crystal  symmetry  case  method  remark  result  measured
TiWSi4  F222  -  rev-vdW-DF2  doubtful: it includes the strain energy of another functional's geometry  enthalpy of formation -0.38 eV per atom  -
S1 Sb4 Se1 Te4  P1  substitutional iodine on the tellurium site (site 1 of 4), 1 out of 12  r²SCAN  -  cell parameter a 4.273 Å; lattice parameter b 7.432 Å; unit-cell edge length c 10.94 Å; average bond length at the dopant site (3 nearest neighbors) 3.324 Å; volumetric strain based on volume per atom 2.700 %  -
As2 Ba1 Cu2  I4/mmm  (100) surface, t_film = 10.5 Å  r2SCAN+D3(BJ)  -  surface energy 1.07 J m⁻²  -
Ge4 S1 Se2 Te1  Pm  substitutional arsenic on the selenium site (site 1 of 2), 1 out of 8  LDA  doubtful: it includes the strain energy of another functional's geometry  substitution energy 0.99 eV  -
Bi2 S1 Sb6 Se1 Te10  Pm  -  PET-OMAD-S+D3(BJ) (machine-learned potential)  -  GH 20.50 GPa; E_VRH 53.77 GPa; highest phonon frequency at q = 0 for the cell used in the calculation 205.3 cm-1; mixing energy relative to BiSb3SeTe5 and BiSb3STe5 in the Cm structure 1.257 meV/atom  -
tetragonal Zr2Fe  -  -  LDA  doubtful: it includes the strain energy of another functional's geometry  enthalpy of formation -0.17 eV per atom  -
SnF2  P41212  (001) surface, 10.7 Å film  PBE  -  electron affinity (EA) 2.29 eV  -
As2 Co1 Ni1  Pnnm  (010) surface, t_film = 12.5 Å  PBEsol  -  density of states within about 0.2 eV of the Fermi energy 0.581 states/eV per atom  -
In9 La2 Mg1  P-3m1  neutral interstitial lanthanum, 36-atom simulation cell, with respect to the elemental phases  WC  doubtful: it includes the strain energy of another functional's geometry  defect formation enthalpy ΔHf -1.61 eV  -
H4NBr  P-43m  (110) surface, 14.0 Å film  PBE+D3(BJ)  -  electron affinity (EA) 1.79 eV  -
L10 PdAu  P4/mmm  -  PET-OMAD-S (machine-learned potential)  -  ΔH_mix from the Fm-3m end members Pd and Au -85.65 meV/atom  -
ordered Ge0.7Si0.3  R3m  neutral germanium vacancy defect (site 5 of 7), 30-atom simulation cell, Si-rich chemical potentials  PBEsol  doubtful  defect formation enthalpy ΔHf 2.31 eV  -
N3 Nb1 Ta2  P-62c  -  LDA  doubtful: it includes the strain energy of another functional's geometry  enthalpy of formation -1.77 eV per atom  -
LiPd2Cu  Fm-3m  (110) surface, 10.6 Å film  PBEsol  -  WF 4.49 eV  -
Al3 As1 P2  Pmn2_1  (100) surface, t_film = 5.9 Å  r2SCAN+D3(BJ)  -  valence band maximum below the vacuum level 5.71 eV  -
rock-salt cadmium sulphide  Fm-3m  (001) surface, t_film = 16.2 Å  PET-OMat-S (machine-learned potential)  -  surface energy 0.27 J m⁻²  -
alpha-MoB2  P6/mmm  -  vdW-DF-cx  doubtful: it includes the strain energy of another functional's geometry  enthalpy of formation -0.33 eV per atom  formation enthalpy -96.2 kJ/mol, or -0.332 eV/atom (hexagonal, 298 K)
ZnSe (zinc(II) selenide)  -  (110) surface, t_film = 11.8 Å  r²SCAN  -  electron affinity (EA) 3.44 eV  electron affinity 4.12 eV ((110) face, photoemission ionisation energy minus band gap)
rock-salt NaCl  Fm-3m  (110) surface, 7.9 Å film  PBE+D3  -  surface energy 0.49 J m⁻²  NaCl (Fm-3m): surface energy 0.3 J/m² (single crystal)
BN (boron nitride)  P-6m2  neutral nitrogen vacancy defect (site 1 of 2), 36-atom simulation cell, N-rich chemical potentials  LDA  doubtful: it includes the strain energy of another functional's geometry  defect formation enthalpy ΔHf 8.74 eV  -
Sb2STe2  R3m  sheet, 2 layers  PET-OMAD-S+D3(BJ) (machine-learned potential)  -  cleaving energy 0.81 J m⁻²  -
wurtzite aluminum antimonide  -  (11-20) surface, t_film = 6.5 Å  HSE06@PBE  -  calculated minimum direct band gap 1.594 eV  bulk AlSb (phase not stated): smallest direct gap 2.3 eV (0 K, at zone centre)
Ba1 P2 Ru2  I4/mmm  neutral ruthenium vacancy defect, 25-atom simulation cell, with respect to the elemental phases  PBEsol  -  defect formation enthalpy ΔHf 2.27 eV  -
S1 Se1 W1  Imm2  -  PBE+D3(BJ)  -  volume 18.7 Å³ per atom  -
α-cristobalite silicon dioxide  P4_12_12  substitutional germanium on the silicon site, 1 out of 8  PBEsol  -  calculated maximum gap around the Fermi energy 4.939 eV; calculated energy gap between occupied and unoccupied states 4.939 eV  undoped SiO2 (hexagonal, P3121): band gap 8.9 eV (direct)
ZnWO4 (zinc tungstate)  P2/c  (001) surface, t_film = 9.9 Å  HSE06@PBE  -  electron affinity (EA) 4.29 eV  -
PbSiO3  Pm-3m  N substituting for O, 1 in 24  PBE+D3(BJ)  -  calculated maximum gap around the Fermi energy 0.980 eV; calculated energy gap between occupied and unoccupied states 0.000 eV  -
Cd1 Sn1 Te2  R-3m  -  PET-OMAD-S (machine-learned potential)  -  volume 28.8 Å³ per atom  -
GaAl3N3P  P3m1  -  revPBE  doubtful: it includes the strain energy of another functional's geometry  enthalpy of formation -0.74 eV per atom  -
ordered Ga0.75Al0.25P  P3m1  neutral gallium-on-aluminum antisite, cell size N_atoms = 32  PBE0@PBE  -  calculated maximum gap around the Fermi energy 2.823 eV; calculated energy gap between occupied and unoccupied states 2.823 eV  -
Pd  Fm-3m  (111) surface, 9.0 Å film  PBEsol  -  surface energy 1.71 J m⁻²  Pd (fcc, Fm-3m): mean surface energy 2.1 J/m²
Si4 Ta1 Ti1  P-1  -  PBE  -  density of states within about 0.4 eV of the Fermi energy 0.418 states/eV per atom  -